Calculated properties

| Crystal | Symmetry | Case | Functional | Result | experiment |
|---|---|---|---|---|---|
| HfCo₃Be₂ intermetallic | P6/mmm, #191 | - | PBE | G 83.6 GPa; E 217 GPa | - |
| P2O2F4 | Cc | - | r2SCAN+D4 | net spin moment 0.0 μ_B/atom | - |
| Na₂MnRuO₄ (sodium manganese ruthenium oxide) | P2/m, #10 | double counting: following, kelvin: 600 | PBEsol+DMFT at 600 K, paramagnetic | DMFT spectral gap in the paramagnetic state 0.0 eV; largest PM-state long-lived site magnetic moment along one axis calculated with DMFT 3.9 Bohr magnetons; maximum instantaneous local moment along a single axis (DMFT) 3.98 Bohr magnetons | - |
| Ba2NBr | R-3m | - | PBE | net spin moment 0.0 μ_B/atom | - |
| NbSeBr₃ | P2/c, #13 | - | r2SCAN+rVV10 | crystallographic density D_x 4.83 g/cm^3; energy relative to competing phases -2 meV atom⁻¹; cohesive energy 3.77 eV per atom | - |
| cuprite (Cu₂O) | - | compare: mixture | RPBE | volume V from the Hammer–Hansen–Nørskov functional (RPBE) 13.76 Å³ per atom; E_form (GGA-RPBE) -0.337 eV per atom | volume 12.97 Å³/atom (diffraction), formation enthalpy -170.7 kJ/mol, or -0.5897 eV/atom (298 K) |
| V7O12 | P-1 | - | r2SCAN+U | V/N 10 Å³ per atom | - |
| CsLiTl2F6 | F-43m | - | HSE06 | calculated minimum direct energy gap 4.87 eV | - |
| tavorite LiMn(PO₄)(OH) | - | - | r²SCAN | crystallographic density D_x 3.34 g/cm^3; energy relative to competing phases -3 meV atom⁻¹; cohesive energy 4.92 eV per atom | - |
| MnNi₂Zn intermetallic | Fm-3m, #225 | - | r²SCAN | crystallographic density D_x 8.30 g/cm^3; energy relative to competing phases -7 meV atom⁻¹; cohesive energy 3.78 eV per atom; D(E_F) 0.25 per eV per atom | - |
| RbIn(SeO₄)₂ | R-3, #148 | - | HSE06 | V/N 17 Å³ per atom | - |
| Mg₈Pd intermetallic | I4/mmm, #139 | - | PBE | net spin moment 0.0 μ_B/atom | - |
| Ba(NH₂)I | Pnma, #62 | - | r2SCAN+rVV10 | net spin moment 0.0 μ_B/atom | - |
| PbB₂O₃F₂ | P31m, #157 | - | PBEsol | V/N 10 Å³ per atom | - |
| Y₂O₂Se | P-3m1, #164 | - | r²SCAN | ΔE_f -3.4 eV per atom | - |
| Sc₂Pd₆B (scandium palladium boride) | P4/mmm, #123 | - | r²SCAN | crystallographic density D_x 9.03 g/cm^3; energy relative to competing phases 50 meV atom⁻¹; cohesive energy 5.07 eV per atom; D(E_F) 0.46 per eV per atom | - |
| LaSe₂ (lanthanum selenide) | P2₁/c, #14 | - | HSE06+D3 | calculated minimum direct energy gap 1.08 eV; crystallographic density D_x 6.64 g/cm^3 | - |
| NaInV₂Cl₆ (sodium indium vanadium chloride) | P312, #149 | - | r²SCAN | highest magnetic moment on any atom 2.49 Bohr magnetons; magnetization 0.00 T; energy of the lowest non-ferromagnetic order relative to the ferromagnetic state -1 meV per magnetic atom | - |
| LiLuO₂ (lithium lutetium oxide) | Pmmn, #59 | spin polarization neglected | r²SCAN | ΔE_f -3.1 eV per atom | - |
| Sr₂SiS₄ | P2₁, #4 | - | r2SCAN+rVV10 | crystallographic density D_x 3.26 g/cm^3; cohesive energy 4.84 eV per atom | Sr2SiS4 (monoclinic, P21/m): density 3.23 g/cm³ (X-ray density) |
| Li3Y3GaAl2 | P-62m | - | PBE | net spin moment 0.0 μ_B/atom | - |
| CsMn₂F₅ (cesium manganese fluoride) | I422, #97 | - | r²SCAN | maximum altermagnetic spin splitting 0.00 eV; mean altermagnetic band splitting 0.000 eV; energy gain of the most stable altermagnetic configuration over the lowest non-altermagnetic one 11.4 meV per magnetic atom | - |
| CsNiO2 | Pna21 | - | r2SCAN+U | ΔE_f -1.2 eV per atom | - |
| CrF3 | Pm-3m | - | r2SCAN+U | crystallographic density D_x 3.27 g/cm^3 | CrF3 (R-3c): density 3.78 g/cm³ |